First-principles data

Within PET-OMat-S (machine-learned potential), MnCoPd2 in Pmmm is found to have a cell volume per atom of 14 Å3/atom.
Within SevenNet-0 (machine-learned potential), MoFeGa in I4mm (remark: doubtful: it relaxed to a cell whose proportions differ from the given one's by over 8%) is found to have a cell volume per atom of 14 Å3/atom.
Cd5S3Se2 in R3m (+1.5% strain applied along the [0001] axis) was studied in Stillinger-Weber (force field), where its cell volume per atom equals 26 Å3/atom.
Within PET-MAD-S 1.6 (machine-learned potential), Ga3AlP2N2 in P3m1 is found to have a cell volume per atom of 16 Å3/atom.
alpha-PbO in P4/nmm was studied in r2SCAN+D3(BJ), where its cell volume per atom equals 20 Å3/atom. Experiment gives PbO (P4/nmm) a volume of 19.84 Å³/atom (diffraction).
Within PBE+D3(BJ), WReS2Te2 in P-6m2 is found to have a cell volume per atom of 21 Å3/atom.
Within GGA-PBEsol, ZnIn2Se4 in I-4 (+2.25% biaxial strain in the (001) plane) is found to have a cell volume per atom of 27 Å3/atom. When unstrained ZnIn2Se4 (I-4) is measured, the volume is 26.60 Å³/atom (diffraction).
Ga4SiO8 in C2/m (at 1.5 GPa) was studied in GGA-PBEsol, where its cell volume per atom equals 10 Å3/atom.
In4Al2N4AsP in Cm (+3% uniaxial strain along [010]) was studied in GGA-PBEsol, where its cell volume per atom equals 17 Å3/atom.
NaSbHf2O6 in I-42m was studied in GGA-PBEsol, where its cell volume per atom equals 13 Å3/atom.
Within GGA-PBEsol, rocksalt LaTe is found to have a cell volume per atom of 33 Å3/atom. In the lab, it shows a volume of 33.11 Å³/atom (diffraction).
Within GGA-PBEsol, cinnabar-type HgTe (at a pressure of 0.5 GPa) is found to have a cell volume per atom of 30 Å3/atom. In experiments on HgTe (F-43m) at ambient pressure, the volume is 34.01 Å³/atom (diffraction).